- monoclinic Ba2PbBrCl5 (space group Cm): HSE06 calculated band gap 4.29 eV
- beta-SnSe (space group Cmcm): optB86b-vdW calculated band gap 0.21 eV [observed: SnSe (Pnma): band gap 0.92 eV (single crystal, grown by chemical vapour transport)]
- orthorhombic SrGa2IBr5 (space group P212121): HSE06 calculated band gap 4.20 eV
- orthorhombic K2Sn2BiAs (space group Pmc21): HSE06 calculated band gap 0.46 eV
- cubic TaTc2As (space group Fm-3m): r2SCAN calculated band gap 0.00 eV
- orthorhombic KHCO2 (space group Imm2): HSE06 calculated band gap 6.74 eV
- trigonal BaGaSnH (space group P-3m1): evGW0 calculated band gap 0.53 eV
- monoclinic RbAuBr3 (space group C2/m): r²SCAN+rVV10 calculated band gap 0.49 eV
- trigonal KAl(SeO4)2 (space group P-3): HSE06 calculated band gap 5.85 eV
- BiSbO3 (space group F-43m): HSE06 calculated band gap 3.61 eV
- monoclinic SnMoO4 (space group Cc): HSE06 calculated band gap 1.68 eV
- rhombohedral SrHgO2 (space group R-3m): HSE06 calculated band gap 4.01 eV
- cubic MgPtTe (space group F-43m): HSE06 calculated band gap 0.00 eV
- orthorhombic Sc3AsSe2Cl2 (space group Immm): HSE06+D3 calculated band gap 0.90 eV
- triclinic Li4WO5 (space group P-1): r2SCAN calculated band gap 3.98 eV [observed: optical gap 4.12 eV (powder, absorption onset in UV-Vis diffuse reflectance)]
- 2H-LiNbS2: HSE06 calculated band gap 1.13 eV
- orthorhombic BaMgH2F2 (space group Cmc21): evGW0 calculated band gap 5.64 eV
- CsTlBi2S4 (space group Pm): HSE06 calculated band gap 1.71 eV
- tetragonal SmOAt (space group P4/nmm): HSE06 (remark: 4f levels left out) calculated band gap 3.84 eV
- CaHf(BO3)2 (space group R-3): PBEsol calculated band gap 5.05 eV
- β-SnF2: HSE06 calculated band gap 4.30 eV
- cubic Li2BeH4 (space group Fd-3m): r²SCAN+D3 calculated band gap 4.58 eV
- triclinic Mg5ScAl7Si5N18 (space group P1): r2SCAN calculated band gap 3.70 eV
- tetragonal TlThTe (space group P4/nmm): PBEsol calculated band gap 0.00 eV
- BaPb2Cl6 (space group P321): HSE06 calculated band gap 4.14 eV
- tetragonal Ba(N3)I (space group P4/nmm): HSE06 calculated band gap 4.85 eV
- monoclinic Tl2HgBr4 (space group P21): HSE06 calculated band gap 3.06 eV
- rhombohedral TlGeI3 (space group R3m): HSE06 calculated band gap 1.02 eV
- CaCuAs (space group P63/mmc): r2SCAN calculated band gap 0.12 eV
- orthorhombic NaAlF4 (space group Cmcm): HSE06 calculated band gap 9.25 eV
- hexagonal RbYO2 (space group P63/mmc): r2SCAN calculated band gap 4.38 eV
- orthorhombic NbO(PO4) (space group Pnma): HSE06 calculated band gap 3.76 eV